DFT results

r2SCAN gives Ba2HfPbO6 (P4/mmm) (+2.4% uniaxial strain along [001]) a me* of 0.19 m0.
In the lab, PtS2 (P-3m1) shows a highest zone-centre phonon of 343 cm⁻¹ (film, Raman). PBE+D3(BJ) gives PtS₂ (P3̄m1) (+1.6% biaxial strain in the (0001) plane, other dimensions held) (remark: without LO-TO splitting) a highest-frequency Γ mode without LO–TO splitting of 320 cm-1.
rev-vdW-DF2 predicts that Sn2Ge2SeSTe2 (Pm) (-3% biaxial strain in the (001) plane) has a lattice constant a of 4.648 angstrom, a b of 3.966 angstrom, a unit-cell parameter c of 11.44 angstrom, a crystal density of 5.895 g/cc, a ⟨dNN⟩ of 2.676 angstrom and a smallest first-neighbour distance of tin of 2.703 angstrom.
PBEsol predicts that Mn5Ga3 (P63/mcm) has a D(E) averaged from about 0.4 eV below to about 0.4 eV above EF of 0.845 states/eV per atom, a spin polarisation of the electronic states near the Fermi level of -6.18 % and a largest local spin magnetic moment μ_spin of 3.051 μB.
GW (G0W0 from LDA) predicts that InAlPAs (Pmm2) has a theoretical band gap Eg of 1.22 eV.
PBE predicts that RuIr₃O₈ (R3̄) (remark: doubtful) has a D(E) averaged from about 0.4 eV below to about 0.4 eV above EF of 0.606 states/eV per atom.
PBE gives GeSi₄ (R3̄m) (-1.5% uniaxial strain along [1-100]) a unit-cell parameter c of 47.87 angstrom, a crystal density of 2.950 g/cc, a ⟨dNN⟩ of 2.368 angstrom, a smallest first-neighbour distance of germanium of 2.384 angstrom, a maximum distance from Ge to its first-shell neighbors of 2.482 angstrom and an average lateral strain of 0.302 %.
PET-MAD-S 1.6 (machine-learned potential) gives Mg₄GeSiO₈ (P3m1) (-0.8% uniaxial strain along [0001]) a mean atomic volume of 10.6 Å^3/atom.
PET-MAD-S 1.6 (machine-learned potential) predicts that Ti₅Al₂C₃ (R3̄m) (-1% biaxial strain in the (10-10) plane) has a mean atomic volume of 13.0 Å^3/atom.
PBE+D3(BJ) gives B₄N₃P (Pmm2) (remark: without LO-TO splitting) a highest-frequency Γ mode without LO–TO splitting of 1533 cm-1.
PET-OMAD-S (machine-learned potential) gives NbWTa₂Ge₈ (Pmmm) a lowest optical phonon frequency at Γ (imaginary shown as negative) of 106.5 cm-1.
PBEsol gives TiSi₂O₆ (C2) (-2% uniaxial strain along [010]) a theoretical Eg^dir of 4.317 eV.
PBE gives B2 ZrRu a D(E) averaged from about 0.2 eV below to about 0.2 eV above EF of 0.307 states/eV per atom and a mean Fermi speed of 6.960 10⁵ m/s.
PBE predicts that ZrTa₂VN₄ (Cmmm) (at 3 GPa) (remark: doubtful) has a largest local spin magnetic moment μ_spin of 0.426 μB.
PBE predicts that NaLiNb2O6 (R3) has a lattice constant a of 5.397 angstrom, a unit-cell parameter c of 14.01 angstrom, a crystal density of 4.395 g/cc and a ⟨dNN⟩ of 1.960 angstrom.
optB86b-vdW predicts that FeCoNi2 (Pmm2) (+1% uniaxial strain along [001]) has a mean atomic volume of 10.8 Å^3/atom.